Simulation summary

In experiments on BaMnO3 (P63/mmc) at ambient pressure, the ordered moment is 1.31 μB (for Mn, 1.7 K, neutron powder diffraction). We ran PBE on 2H-barium manganese trioxide (P6_3/mmc) (pressurized to 1.5 GPa) (remark: not the ground state) and found that its max. atomic spin moment m_s is 2.803 Bohr magnetons.